TiAuGa in F4̄3m, #216, -2.4% biaxial strain parallel to (001) by PBEsol on HSE06 bands + SOC → spherically averaged electron mobility μ_n (300 K) 246.2 cm²/(V s), mean μ_e in the strained plane at 300 K 237.7 cm²/(V s), electron mobility perpendicular to the strained plane at 300 K 263.4 cm²/(V s), orientation-averaged mobility of holes at 300 K 80.97 cm²/(V s), average hole mobility in the strained plane at 300 K 91.87 cm²/(V s), hole mobility μ_h normal to the plane of strain at 300 K 59.16 cm²/(V s)
RbSnSb in R3m, #160 by PBEsol on HSE06 bands + SOC → spherically averaged electron mobility μ_n (300 K) 2617 cm²/(V s), electron mobility (⊥ c, 300 K) 3171 cm²/(V s), μ_e along c at 300 K 1510 cm²/(V s), orientation-averaged mobility of holes at 300 K 332.4 cm²/(V s), hole drift mobility μ_p (⊥ c, T = 300 K) 208.3 cm²/(V s), c-axis μ_p at 300 K 580.8 cm²/(V s)
AgAlS₂ (silver thioaluminate) in P3m1, #156, -2.4% biaxial strain parallel to (112̄0) by PBEsol on HSE06 bands + SOC → spherically averaged electron mobility μ_n (300 K) 52.72 cm²/(V s), mean μ_e in the strained plane at 300 K 35.66 cm²/(V s), electron mobility perpendicular to the strained plane at 300 K 86.83 cm²/(V s)
half-Heusler ZrPtSn, [001] axis strained uniaxially by +1.5% by PBEsol on HSE06 bands + SOC → spherically averaged electron mobility μ_n (300 K) 92.37 cm²/(V s), μ_n (∥ stress, 300 K) 97.49 cm²/(V s), μ_n (⊥ stress, avg., 300 K) 89.81 cm²/(V s), orientation-averaged mobility of holes at 300 K 153.0 cm²/(V s), μ_h along the stress axis at 300 K 139.0 cm²/(V s), μ_p (⊥ stress, avg., 300 K) 160.0 cm²/(V s)
wurtzite cadmium(II) selenide in P6₃mc, #186, +1% biaxial strain parallel to (101̄0) by PBEsol on HSE06 bands + SOC → spherically averaged electron mobility μ_n (300 K) 719.5 cm²/(V s), mean μ_e in the strained plane at 300 K 721.3 cm²/(V s), electron mobility perpendicular to the strained plane at 300 K 716.0 cm²/(V s), orientation-averaged mobility of holes at 300 K 44.30 cm²/(V s), average hole mobility in the strained plane at 300 K 32.75 cm²/(V s), hole mobility μ_h normal to the plane of strain at 300 K 67.38 cm²/(V s) [experiment: unstrained CdSe (P63mc): electron mobility 650 cm²/(V s) (295 K), hole mobility 50 cm²/(V s) (300 K)]
ordered Sc₀.₇₅Ga₀.₂₅N in Pmmm, #47, +2.4% biaxial strain parallel to (010) by PBEsol on HSE06 bands + SOC → spherically averaged electron mobility μ_n (300 K) 301.1 cm²/(V s), mean μ_e in the strained plane at 300 K 405.2 cm²/(V s), electron mobility perpendicular to the strained plane at 300 K 92.76 cm²/(V s), orientation-averaged mobility of holes at 300 K 142.5 cm²/(V s), average hole mobility in the strained plane at 300 K 128.5 cm²/(V s), hole mobility μ_h normal to the plane of strain at 300 K 170.6 cm²/(V s)
GaBP₂ in P4̄m2, #115 by PBEsol on HSE06 bands + SOC → spherically averaged electron mobility μ_n (300 K) 1309 cm²/(V s), μ_e along c at 300 K 1949 cm²/(V s), orientation-averaged mobility of holes at 300 K 729.5 cm²/(V s), hole drift mobility μ_p (⊥ c, T = 300 K) 687.8 cm²/(V s)
MoN₂ (molybdenum dinitride) in P6̄m2, #187, +0.75% biaxial strain parallel to (0001) by PBEsol on HSE06 bands + SOC → spherically averaged electron mobility μ_n (300 K) 866.3 cm²/(V s), mean μ_e in the strained plane at 300 K 1022 cm²/(V s), electron mobility perpendicular to the strained plane at 300 K 555.0 cm²/(V s), orientation-averaged mobility of holes at 300 K 2782 cm²/(V s), average hole mobility in the strained plane at 300 K 1865 cm²/(V s), hole mobility μ_h normal to the plane of strain at 300 K 4617 cm²/(V s)
ordered Mg₀.₅Zn₀.₅O in P4/mmm, #123, [110] axis strained uniaxially by +1% by PBEsol on HSE06 bands + SOC (remark: doubtful) → spherically averaged electron mobility μ_n (300 K) 305.1 cm²/(V s), μ_n (∥ stress, 300 K) 297.1 cm²/(V s), μ_n (⊥ stress, avg., 300 K) 309.1 cm²/(V s)
AlB₂N₃ in Cm, #8 by PBEsol on HSE06 bands + SOC → spherically averaged electron mobility μ_n (300 K) 96.68 cm²/(V s)
ordered Mg₀.₅Hg₀.₅O in R3̄m, #166 by PBEsol on HSE06 bands + SOC → spherically averaged electron mobility μ_n (300 K) 133.3 cm²/(V s), electron mobility (⊥ c, 300 K) 168.6 cm²/(V s), μ_e along c at 300 K 62.76 cm²/(V s), μ_n (∥ stress, 300 K) 62.76 cm²/(V s), μ_n (⊥ stress, avg., 300 K) 168.6 cm²/(V s)
YScIn₂N₄ in P4mm, #99, [001] axis strained uniaxially by -1% by PBEsol on HSE06 bands + SOC (remark: doubtful) → spherically averaged electron mobility μ_n (300 K) 130.3 cm²/(V s), μ_n (⊥ stress, avg., 300 K) 195.5 cm²/(V s), μ_h along the stress axis at 300 K 112.3 cm²/(V s)
2H-carborundum in P6₃mc, #186 by PBEsol on HSE06 bands + SOC → spherically averaged electron mobility μ_n (300 K) 1703 cm²/(V s), μ_e along c at 300 K 2309 cm²/(V s), μ_n (∥ stress, 300 K) 2309 cm²/(V s), orientation-averaged mobility of holes at 300 K 141.0 cm²/(V s), hole drift mobility μ_p (⊥ c, T = 300 K) 148.3 cm²/(V s), c-axis μ_p at 300 K 126.3 cm²/(V s) [experiment: SiC (4H, P63mc): electron mobility 0.1 m²/(V s), or 1000 cm²/(V s) (along c), hole mobility 120 cm²/(V s) (in the basal plane, 298 K), hole mobility 120 cm²/(V s) (along c, 298 K); SiC (phase not stated): hole mobility 40 cm²/(V s) (300 K, drift mobility, highest value obtained); SiC (α): electron mobility 400 cm²/(V s) (300 K, pure material, phonon-limited)]
BeZnSe₂ in I4̄2d, #122 by PBEsol on HSE06 bands + SOC → spherically averaged electron mobility μ_n (300 K) 251.4 cm²/(V s), electron mobility (⊥ c, 300 K) 282.4 cm²/(V s), μ_e along c at 300 K 189.4 cm²/(V s), orientation-averaged mobility of holes at 300 K 84.89 cm²/(V s), hole drift mobility μ_p (⊥ c, T = 300 K) 84.19 cm²/(V s), c-axis μ_p at 300 K 86.27 cm²/(V s)
Al2BP2As in P3m1 by PBEsol on HSE06 bands + SOC → spherically averaged electron mobility μ_n (300 K) 473.9 cm²/(V s), electron mobility (⊥ c, 300 K) 428.1 cm²/(V s), μ_e along c at 300 K 565.5 cm²/(V s), mean μ_e in the strained plane at 300 K 428.1 cm²/(V s), electron mobility perpendicular to the strained plane at 300 K 565.5 cm²/(V s), orientation-averaged mobility of holes at 300 K 279.9 cm²/(V s)
YSc2InN4 in P4mm, +2.25% biaxial strain in the (001) plane by PBEsol on HSE06 bands + SOC (remark: doubtful) → spherically averaged electron mobility μ_n (300 K) 130.3 cm²/(V s), mean μ_e in the strained plane at 300 K 195.2 cm²/(V s), electron mobility perpendicular to the strained plane at 300 K 0.564 cm²/(V s)